crystal & symmetry & system & functional & remark & result & measured \\
\hline
cubic perovskite thallium manganese chloride & No. 221 & - & BLYP & - & spin moment at the Mn site 4.30 Bohr magnetons & TlMnCl3 (phase not stated): ordered moment = 4.7 μB (for Mn, 77 K) \\
silver dimolybdate & No. 2 & - & HSEsol & - & cell parameter a 5.989 angstrom; cell parameter along the b axis 7.565 angstrom; c 7.610 angstrom; α 111.80 degrees; beta 92.94 degrees; angle between the a and b axes 111.67 degrees & a = 6.095, b = 7.501, c = 7.681 Å (single crystal, single-crystal XRD, on the paper's own axes) \\
Bi2Hg3S2Cl8 & C2/m & - & revTPSS & - & calculated energy band gap 3.05 eV & band gap = 3.26 eV (optical measurement) \\
zinc arsenide & No. 137 & - & optB86b-vdW & - & cell parameter a 8.359 angstrom; c 11.756 angstrom & a = 8.316, c = 11.76 Å (Zn3P2 type) \\
hP12-tungsten diboride & - & - & HSE & - & incompressibility 349 GPa & bulk modulus = 349 GPa (powder, ultrasonic) \\
Cu$_{3}$Ba$_{2}$O$_{4}$Cl$_{2}$ & No. 139 & - & optB86b-vdW & - & total magnetic moment per atom 0.07 Bohr magnetons per atom & - \\
HgTlCl$_{3}$ & No. 62 & - & GGA-PBEsol & - & cell parameter a 9.146 angstrom; cell parameter along the b axis 4.302 angstrom; c 13.870 angstrom & a = 9.16, b = 4.355, c = 14.04 Å (powder X-ray diffraction, on the paper's own axes) \\
goslarite (ZnSO$_{4}$·7H$_{2}$O) & - & - & BLYP & - & isotropic shear modulus 10.9 GPa; aggregate Young's modulus 27.9 GPa; Poisson coefficient ν in the isotropic approximation 0.286; elastic stiffness constant C$_{11}$ 35.4 GPa; elastic stiffness constant C$_{12}$ 16.9 GPa; elastic stiffness constant C$_{13}$ 15.1 GPa & - \\
cobalt monoboride & No. 62 & - & vdW-DF2 & - & heat of formation -0.18 eV/atom & - \\
cubic boron nitride & - & - & HSE & - & highest Γ phonon frequency (with NAC) 1332 1/cm; zone-centre longitudinal optic mode frequency 1332 1/cm & zone-centre LO phonon = 1305 cm⁻¹ (cubic, polycrystal, Raman scattering) \\
zincblende zinc telluride & - & - & HSE06+D3 & - & calculated min. direct gap 2.42 eV & band gap = 2.26 eV (bulk) \\
vysotskite (palladium sulfide) & No. 84 & - & vdW-DF2 & - & average volume per atom 19.5 Å^3/atom & volume = 17.08 Å³/atom (diffraction) \\
alpha-bismuth triborate & No. 5 & geometry: r2SCAN & RPA & Reuss's bound; only a stand-in for this quantity & incompressibility 28 GPa & bulk modulus = 38 GPa (high-pressure powder XRD) \\
Ca2InNbO6 & P21/c & - & HSE & - & cell parameter a 5.511 angstrom; cell parameter along the b axis 5.709 angstrom; c 9.651 angstrom; beta 124.94 degrees & - \\
orthopyroxene manganese metagermanate & - & - & r²SCAN+U & - & cell parameter a 5.480 angstrom; cell parameter along the b axis 19.335 angstrom; c 9.270 angstrom & a = 5.437, b = 19.245, c = 9.228 Å (diffraction, on the paper's own axes) \\
fcc nickel & - & - & rVV10 & - & elastic stiffness constant C$_{33}$ 277 GPa; elastic stiffness constant C$_{44}$ 129 GPa; elastic stiffness constant C$_{66}$ 129 GPa & C44 = 125 GPa (single crystal, 300 K) \\
xenotime erbium phosphate & - & - & revPBE & - & average volume per atom 12.3 Å^3/atom & volume = 11.73 Å³/atom (diffraction) \\
bismuthinite (bismuth sulfide) & - & - & r²SCAN0, Reuss's bound, as under hydrostatic pressure & - & incompressibility 24 GPa & bulk modulus = 36.6 GPa \\
indium & No. 139 & - & BEEF-vdW & - & isotropic shear modulus 2.97 GPa; aggregate Young's modulus 8.64 GPa; Poisson coefficient ν in the isotropic approximation 0.452 & shear modulus = 3.73 GPa (face-centred tetragonal), Young's modulus = 10.8 GPa (in tension), Poisson's ratio = 0.4498 (293 K) \\
titanium trisulfide & No. 11 & - & optB88-vdW & - & cell parameter a 5.018 angstrom; cell parameter along the b axis 3.415 angstrom; c 8.860 angstrom; beta 97.05 degrees & a = 4.948, b = 3.379, c = 8.748 Å (single crystal, single-crystal X-ray diffraction, on the paper's own axes) \\
antifluorite lithium oxide & - & - & r²SCAN0 & - & cell parameter a 4.537 angstrom & a = 4.628 Å (antifluorite) \\
infinite-layer NiLaO$_{2}$ & - & - & HSEsol & - & calculated energy band gap 0.00 eV & - \\
europium(III) tungstate & No. 15 & - & PBE0 & - & spin moment at the Eu site 5.90 Bohr magnetons & - \\
neodymium scandate & No. 62 & - & MS2 & - & heat of formation -3.60 eV/atom & - \\
lead fluoride & No. 225 & - & revTPSS & - & heat of formation -2.28 eV/atom & formation enthalpy = -675.99 kJ/mol (β, 298.15 K) \\
rock-salt PbTe & Fm-3m & - & HSEsol & of the electrons alone, at long wavelengths & index of refraction (n) 4.89; linear birefringence 0.000 & refractive index = 5.7 (infrared) \\
CdI2-type cobalt(II) bromide & - & - & RPBE & - & ion-clamped dielectric constant 4.44 & - \\
Cu$_{2}$PbO$_{2}$ & No. 15 & - & r²SCAN+D3 & - & calculated min. direct gap 0.96 eV & band gap = 1.7 eV (powder, optical measurement) \\
CdI2-type TiCl2 & P-3m1 & - & MS2 & - & spin moment at the Ti site 1.49 Bohr magnetons & - \\
neighborite (sodium magnesium fluoride) & - & - & LAK & - & heat of formation -3.62 eV/atom & formation enthalpy = -1702 kJ/mol (powder, 298 K, precipitation calorimetry) \\
B1 silver bromide & - & - & B3LYP & - & highest Γ phonon frequency (with NAC) 116 1/cm; zone-centre longitudinal optic mode frequency 116 1/cm & zone-centre LO phonon = 138 cm⁻¹ (NaCl type) \\
potassium dimolybdate & No. 2 & - & RPBE & it relaxed far from the starting structure & cell parameter a 7.518 angstrom; cell parameter along the b axis 7.680 angstrom; c 7.951 angstrom; α 75.96 degrees; beta 72.13 degrees; angle between the a and b axes 87.46 degrees & - \\